Calculations on Sc<sub>4</sub>GeSbTe<sub>2</sub> in P2/m with r²SCAN yield a volume of 24 Å³/atom.
With r2SCAN+rVV10, we obtain for Rb<sub>3</sub>AsS<sub>3</sub> in P2<sub>1</sub>3 a volume of 32 Å³/atom.
With r²SCAN, we obtain for LaRuPO in P4/nmm a volume of 17 Å³/atom.
With r2SCAN+U, we obtain for Cu<sub>3</sub>Zn<sub>3</sub>(AsO<sub>4</sub>)<sub>4</sub> in P2<sub>1</sub>/c a volume of 12 Å³/atom.
Calculations on Nb<sub>2</sub>Fe<sub>5</sub>SiB<sub>2</sub> in P4/mbm with r²SCAN yield a volume of 11 Å³/atom.
Calculations on Ra<sub>4</sub>YIr<sub>3</sub>O<sub>12</sub> in R-3m with r²SCAN yield a volume of 15 Å³/atom.
Calculations on ScMo<sub>3</sub>B<sub>4</sub> in Amm2 with r²SCAN yield a volume of 11 Å³/atom.
Calculations on Ba<sub>2</sub>Au<sub>5</sub>Zn<sub>5</sub> in Amm2 with r²SCAN yield a volume of 21 Å³/atom.
With r²SCAN, we obtain for RaMg2H6 in P4/mmm a volume of 15 Å³/atom.
Calculations on Na4CuTeO6 in C2/c with r2SCAN+U yield a volume of 12 Å³/atom.
Calculations on Ba<sub>12</sub>AgAu<sub>5</sub> in C2/m with r2SCAN+rVV10 yield a volume of 48 Å³/atom.
With r²SCAN, we obtain for Y(SeO3)F in P-1 a volume of 16 Å³/atom.
Calculations on AcPd2F8 in Immm with r²SCAN yield a volume of 15 Å³/atom.
With r²SCAN, we obtain for Gd<sub>3</sub>MgPdCd<sub>2</sub>Ga<sub>2</sub> in Amm2 a volume of 22 Å³/atom.
Calculations on As in Cmce with r2SCAN+rVV10 yield a volume of 24 Å³/atom. In the lab, it shows a volume of 22.13 Å³/atom (diffraction).
With r²SCAN, we obtain for Ni<sub>5</sub>SiBi in P4/mmm a volume of 13 Å³/atom.
With r2SCAN+U, we obtain for YWO<sub>4</sub> in Cmmm a volume of 13 Å³/atom.
With r2SCAN+U+rVV10, we obtain for CsTiI<sub>2</sub>Cl in Cmcm a volume of 36 Å³/atom.
With r2SCAN+rVV10, we obtain for LaGaTe<sub>2</sub> in R-3m a volume of 34 Å³/atom.
With r²SCAN, we obtain for Ca3Au2Sn4 in C2/m a volume of 25 Å³/atom.
Calculations on Ba2LaHfO6 in C2/m with r²SCAN yield a volume of 17 Å³/atom.
Calculations on Hf<sub>2</sub>Ru<sub>3</sub>Si<sub>4</sub> in C2/c with r²SCAN yield a volume of 15 Å³/atom.
Calculations on K<sub>3</sub>PdRh<sub>3</sub>O<sub>8</sub> in R-3m with r²SCAN yield a volume of 13 Å³/atom.
Calculations on SrGe2O5 in Cmce with r²SCAN yield a volume of 11 Å³/atom.
With r²SCAN, we obtain for LiNpTiS4 in Imma a volume of 22 Å³/atom.
With r²SCAN, we obtain for Ru<sub>2</sub>TiGa in P4/mmm a volume of 14 Å³/atom.
With r²SCAN, we obtain for Na3Np2MoN6 in C2/m a volume of 13 Å³/atom.
Calculations on Ba<sub>3</sub>Ag<sub>2</sub>In<sub>3</sub> in Cmcm with r²SCAN yield a volume of 33 Å³/atom.
Calculations on HfTi<sub>5</sub>Fe<sub>6</sub> in Cmmm with r²SCAN yield a volume of 13 Å³/atom.
With r²SCAN, we obtain for AgIn<sub>6</sub>Sn in P-1 a volume of 27 Å³/atom.
With r²SCAN, we obtain for sodium hexatitanate in C2/m a volume of 12 Å³/atom. Measurements on it find a volume of 12.20 Å³/atom (diffraction).
With r²SCAN, we obtain for Ni<sub>3</sub>Co<sub>2</sub>Te<sub>8</sub> in C2/m a volume of 23 Å³/atom.